DFT results

## ScTaN2 (space group P63/mmc, No. 194)
r2SCAN+rVV10 results
crystal density: 9.89 g cm⁻³
formation energy ΔE_cp relative to the most competing phases: -82 meV/atom
cohesive energy: 7.48 eV/atom
N(E_F): 0.01 per eV per atom

## Ca4NiAu (space group Pmc21, No. 26)
r2SCAN results
cell volume per atom: 30 A^3/atom

## NaB2PO6 (space group P21)
r2SCAN results
formation enthalpy: -2.5 eV/atom

## CaICl2 (space group P2/m)
r2SCAN+rVV10 results
magnetization M: 0.0 μB per atom

## LiMgNiPt (space group F-43m, No. 216)
r2SCAN results
magnetization M: 0.0 μB per atom

## 2H-MoSe2
r2SCAN results
formation enthalpy: -0.7 eV/atom
experiment: formation enthalpy -234.2 kJ/mol (powder, 298.15 K, fluorine-combustion calorimetry)

## Ba3Bi2ZrO9 (space group P3c1, No. 158)
r2SCAN results
cell volume per atom: 16 A^3/atom

## Be2Ru(CN)6 (space group Immm)
r2SCAN+rVV10 results
cell volume per atom: 19 A^3/atom